HoOs2Si2 (I4/mmm): theory against experiment

Volume. Calculations give 16.75 Å³/atom with PBE and 16.52 Å³/atom with r2SCAN. Measurements give 16.45 Å³/atom (diffraction).